Calculated properties

Formula  Space group  System  Method  Remark  Result  experimental value
ordered PbS0.5Se0.5  P2/m  -1% (010) biaxial strain  HSE06  -  calculated smallest direct gap 0.651 eV  unstrained PbS0.5Se0.5 (alloy, Fm-3m): band gap 0.33 eV (300 K)
scandium mononitride  F-43m  using the InN cell parameters  PBE  -  K_0 95 GPa  ScN (Fm-3m): bulk modulus 221 GPa (powder, synchrotron XRD in a diamond anvil cell to 53.9 GPa)
ordered Sn0.25Si0.75  R3m  +1.5% (0001) biaxial strain  PET-OMAD-S (machine-learned potential)  -  V/N 23.8 Å³ per atom  -
ordered Ge0.125Si0.875  Pm  using the PbSi7 cell parameters  GFN1-xTB (tight binding)  -  modulus of rigidity (Hill average) 38.66 GPa; Young's modulus (Voigt–Reuss–Hill average) 86.29 GPa; ν_H 0.116; polycrystalline longitudinal elastic wave velocity v_l 6.189 km/s; v_t (polycrystal) 4.079 km/s  -
rock-salt TiN  Fm-3m  -0.5% uniaxial strain along [110]  PBEsol  without LO-TO splitting  top zone-centre optical mode 543 cm-1  -
indium monosulfide  -  nanosheet, biaxial in-plane strain ε = +1.5%  PBE  -  EA 4.83 eV  -
ScBiTi2O6  R3  -  HSE06  -  calculated band gap 0.00 eV  -
filled skutterudite LaFe4Sb12  -  -  PBE  doubtful: the smearing may have much effect on the result  magnetic moment 0.03 μ_B/atom  -